Computed values

| crystal | space group | method | remark | bulk modulus B0 [GPa] | observed |
|---|---|---|---|---|---|
| Cs3RbTlBr5 | #1 | HSE12s | - | 11 | - |
| TiAg5 | #123 | MACE-MPA-0 (machine-learned potential) | - | 87 | - |
| AgZnGaSe3 | #8 | MACE-MPA-0 (machine-learned potential) | - | 50 | - |
| CuInSb | P4/nmm | GGA-PBEsol | - | 74 | - |
| TaH | #66 | PET-OMAD-S (machine-learned potential) | - | 219 | - |
| Mg2SiGe2 | #8 | GGA-PBEsol | - | 54 | - |
| AgBi3O6 | #10 | GGA-PBEsol | - | 87 | - |
| Zr2Sn | I4/mcm | HISS | - | 119 | - |
| SrCu2O4 | #88 | PET-OMat-S (machine-learned potential) | - | 110 | - |
| Zr2PdAuCu2In2 | #115 | GGA-PBEsol | - | 142 | - |
| ordered Sn0.2Si0.8C | #82 | GGA-PBEsol | - | 202 | - |
| ordered PbCdS1.5Te0.5 | #8 | PET-MAD-S 1.6 (machine-learned potential) | - | 43 | - |
| NbMo3 | Fm-3m | HSE06 hybrid DFT | - | 264 | - |
| Ca2SnGeCl8 | P-1 | rVV10 | - | 20 | - |
| NbVO5 | #129 | CHGNet 0.3.0 (machine-learned potential) | - | 63 | - |
| Sc2Se2Te | #71 | MACE-MPA-0+D3(BJ) (machine-learned potential) | - | 41 | - |
| Sc2RuPt | #123 | GGA-PBEsol | - | 159 | - |
| SnPbSi | #156 | SevenNet-l3i5 (machine-learned potential) | doubtful: it relaxed to a cell whose proportions differ from the given one's by over 8% | 39 | - |
| Y2ZnGeN4 | #82 | DFT-LDA | - | 144 | - |
| Cd2MgSTe2 | #119 | GGA-PBEsol | - | 45 | - |
| ZrOsIrAl | #216 | GGA-PBEsol | - | 236 | - |
| Nb2CuAg3 | P-6m2 | MACE-MPA-0 (machine-learned potential) | - | 128 | - |
| Li2HgSiS2Se2 | #5 | GGA-PBEsol | - | 41 | - |
| ordered LiBa0.5Sr0.5Sb | #164 | N12 | - | 32 | - |
| Cd5HgS4Te2 | #1 | GGA-PBEsol | - | 53 | - |
| Ta2Nb3W | Cm | HSE06 hybrid DFT | - | 206 | - |
| MgCu2Zn3 | P6/mmm | HSE06 hybrid DFT | - | 82 | - |
| MoNi3Al2 | #123 | PET-OMat-S (machine-learned potential) | - | 179 | - |
| HfGeO4 | #141 | MACE-MPA-0+D3(BJ) (machine-learned potential) | - | 210 | HfGeO4 (I41/a): bulk modulus 242 GPa (high-pressure angle-dispersive powder X-ray diffraction) |
| CoPt4Ni | #123 | MACE-MPA-0 (machine-learned potential) | - | 244 | - |
| La2Pt2O3N | #69 | MACE-MPA-0 (machine-learned potential) | doubtful: it relaxed to a cell whose proportions differ from the given one's by over 8% | 102 | - |
| GdYMn2Fe2Si4 | #21 | r2SCAN meta-GGA | doubtful | 105 | - |